Simulation summary

1. TaVN2 in Imm2, on the lattice of TaNbN2: DFT (PBE) density of states within about 0.2 eV of the Fermi level 0.094 states/eV per atom
2. 1T-PtTe2: DFT-LDA density of states within about 0.2 eV of the Fermi level 0.412 states/eV per atom, mean Fermi velocity 5.874 10⁵ m/s, Drude plasma energy (mean over directions) 5.066 eV, Drude plasma energy (in the basal plane) 5.271 eV, Drude plasma energy (along c) 4.630 eV, resistivity times mean free path, ρλ (mean over directions) 14.79 10⁻¹⁶ Ω m²; vs observed: plasma energy 3.43 eV (in the basal plane, 10 K, Drude-Lorentz fit to infrared conductivity), plasma energy 3.43 eV (in the basal plane, at 10 K, from infrared reflectivity, on a single crystal)
3. SnMn2S4 in Cmmm: WC (remark: doubtful) density of states within about 0.2 eV of the Fermi level 0.082 states/eV per atom
4. NiCoFe in P3m1, +1% uniaxial strain along [0001]: DFT (PBEsol) density of states within about 0.2 eV of the Fermi level 1.239 states/eV per atom, mean Fermi velocity 2.471 10⁵ m/s, spin polarisation near the Fermi level -61.65 %, largest spin moment on one atom 2.355 μB, energy relative to the unstrained cell 0.892 meV/atom, uniaxial stress, positive in tension 3.379 GPa